Computed values

In3GaN4 [Pm], +2% biaxial strain in the (010) plane / LAK / theoretical smallest direct gap: 0.480 eV
6H-silicon carbide / PBE0 / theoretical smallest direct gap: 4.883 eV [expt.: SiC (3C, F-43m): smallest direct gap = 6.0 eV (298 K)]
Hf1 O8 Si2 Zr1 [I-4m2], -3% (001) biaxial strain / HSE06@PBE / theoretical smallest direct gap: 7.652 eV
ordered Ga0.375Al0.625N [Pm] / GGA-PBE / theoretical smallest direct gap: 3.230 eV
Mo1 Se6 Te2 W3 [Pm], -1.6% (001) biaxial strain / HSE06@PBE / theoretical smallest direct gap: 1.317 eV
Al2 As2 In2 P1 Sb1 [Pm] / HSE06 hybrid DFT / theoretical smallest direct gap: 1.034 eV
β-bismuth monoiodide, +1% (100) biaxial strain / HSE06@PBE / theoretical smallest direct gap: 0.997 eV [expt.: unstrained BiI (C2/m): band gap = 0.09 eV (ARPES)]
Bi1 Ca2 O6 Ta1 [Pmm2] / rev-vdW-DF2 / theoretical smallest direct gap: 2.033 eV